Computed values

| crystal | space group | experimental value | functional | average volume per atom [Å^3/atom] |
|---|---|---|---|---|
| potassium silver protactinium selenide KAgPaSe$_3$ | Cmcm | - | r²SCAN+rVV10 | 28 |
| TiFeCoZn intermetallic | Pmmm | - | DFT (r2SCAN) | 13 |
| Ni3(P2O7)2 | P21/c | - | r²SCAN+U | 11 |
| CaPd$_5$Bi$_2$ intermetallic | Immm | - | DFT (r2SCAN) | 20 |
| Y5Mg4Zr | P4/mmm | - | DFT (r2SCAN) | 28 |
| Na2TlPuF6 | R3 | - | DFT (r2SCAN) | 17 |
| Rh$_7$Ga intermetallic | Fm-3m | - | DFT (r2SCAN) | 14 |
| rubidium silver calcium fluoride Rb$_2$AgCaF$_6$ | P4/mmm | - | DFT (r2SCAN) | 17 |
| strontium hafnium oxide SrHf$_7$O$_{15}$ | P-1 | - | DFT (r2SCAN) | 12 |
| YWO$_4$Br | P-1 | - | DFT (r2SCAN) | 18 |
| RbLiP$_2$O$_6$ | Fdd2 | volume 14.33 Å³/atom (296 K, diffraction) | DFT (r2SCAN) | 14 |
| Y$_5$Sc intermetallic | Amm2 | - | DFT (r2SCAN) | 32 |
| Zr$_6$CoGa$_2$ intermetallic | P-62m | - | DFT (r2SCAN) | 20 |
| calcium gold arsenide Ca$_2$Au$_3$As | Fmmm | - | DFT (r2SCAN) | 23 |
| C19H18ClNO | P-1 | - | r²SCAN+rVV10 | 9 |
| cobalt aluminum silicide Co$_3$Al$_2$Si$_3$ | P-1 | - | DFT (r2SCAN) | 12 |
| BaInF₅ | No. 26 | - | DFT (r2SCAN) | 14 |
| barium gold phosphide Ba$_6$AuP | P-31c | - | DFT (r2SCAN) | 53 |
| bismuth indium molybdenum oxide BiIn$_2$MoO$_8$ | Cmmm | - | DFT (r2SCAN) | 13 |
| Cr2VTe6 | C2/m | - | r²SCAN+rVV10 | 26 |
| scandium rhodium antimonide Sc$_6$RhSb$_2$ | P-62m | - | DFT (r2SCAN) | 22 |
| Sn3Te2S2 | C2/m | - | r²SCAN+rVV10 | 29 |
| C11H20N2O3 | P1 | volume 8.64 Å³/atom (298 K, diffraction) | r²SCAN+rVV10 | 8 |
| Sr$_2$GaSn$_2$ intermetallic | C2/m | - | DFT (r2SCAN) | 30 |
| C13H21NO3 | P21 | - | r²SCAN+rVV10 | 8 |
| YCoB2 | Pnma | - | DFT (r2SCAN) | 11 |
| C$_6$H$_6$ClN$_3$ | P2$_1$/c | volume 11.21 Å³/atom (298 K, diffraction) | r²SCAN+rVV10 | 10 |
| nickel aluminum silicide Ni$_2$AlSi | P6$_3$/mmc | - | DFT (r2SCAN) | 12 |
| CuGaAl4 | I41/amd | - | DFT (r2SCAN) | 17 |
| CH$_3$N$_2$ORb | Pbca | - | r²SCAN+rVV10 | 11 |
| Na3LuCl6 | R-3 | - | r²SCAN+rVV10 | 25 |
| C$_{12}$H$_{24}$Cl$_4$CuN$_6$O$_8$S$_2$ | P-1 | - | r²SCAN+rVV10 | 10 |